DFT results

In experiments on CsAu(IO3)4 (C2), the band gap is 2.6 eV.
Q: What does DFT (PBEsol) give for CsAu(IO3)4 in P1?
A: The calculated minimum vertical gap between the valence and conduction bands is 2.26 eV.

Q: What does r2SCAN meta-GGA give for NaSnP in R3m?
A: The highest hole effective mass in any crystal direction is 2.74 m0, the energy separation between the highest and second-highest valence bands at the VBM k-point is 1.38 eV and the hole Fermi surface complexity factor is 19.2.

Q: What does r2SCAN+rVV10 give for Al2SrAs2 in R-3m?
A: The enthalpy of formation is -0.82 eV/atom.

Task: estimate the r2SCAN+rVV10 result for Ru2ScSb in Fm-3m.
Answer: ρ 9.68 g/cm³, E_coh 5.77 eV/atom and DOS at E_F 0.039 per eV per atom

Task: estimate the r2SCAN with independent particles and HSE06's gap result for Sr3Al2O5Te in P213.
Answer: independent-particle electronic dielectric constant 3.51, Abbe number (ν_d) 20.1, difference in optical absorption threshold between polarizations 0.00 eV and α at λ = 589 nm 0.00 per μm

Q: What does r2SCAN meta-GGA give for Sn3O4 in C2/c?
A: The volume per atom is 17.7 Å³ per atom.

Task: estimate the r2SCAN meta-GGA result for AlLiSi3O8 in C2.
Answer: calculated energy gap 5.97 eV

Q: What does phonons alone in PBEsol, at 300 K give for ScCoAl5 in P4/mmm?
A: The electron λ_mfp(300 K) is 15.1 nm.

Q: What does a learned potential, harmonic, on a structure that the potential relaxed and DFT didn't give for CuPd2H2 in I4/mmm (element: Pd)?
A: The frequency of the softest zone-centre optic mode with a machine-learning interatomic potential (negative when imaginary) is 99 1/cm, the MLIP highest zone-center phonon frequency without the non-analytical correction is 704 1/cm, the lowest vibrational wavenumber among modes that double the unit cell (machine-learned force field, negative when imaginary) is 59 1/cm, the wavenumber of the largest imaginary mode from a machine-learned force field (written as negative, 0 if absent) is 0 1/cm, the highest phonon frequency from a machine-learned interatomic potential is 737 1/cm and the MLIP-predicted mean phonon wavenumber is 309 1/cm.

Q: What does r2SCAN+rVV10 give for InNa5S2 in P4/nmm?
A: The volume per atom is 23.6 Å³ per atom.

Q: What does r2SCAN+rVV10 give for LiCoP2Se6 in R3?
A: The ρ is 4.64 g/cm³, the decomposition energy (negative if stable) is 13 meV/atom and the E_coh is 3.40 eV/atom.

Q: What does r2SCAN+rVV10 give for SrLiN in P4/nmm?
A: The volume per atom is 13.8 Å³ per atom.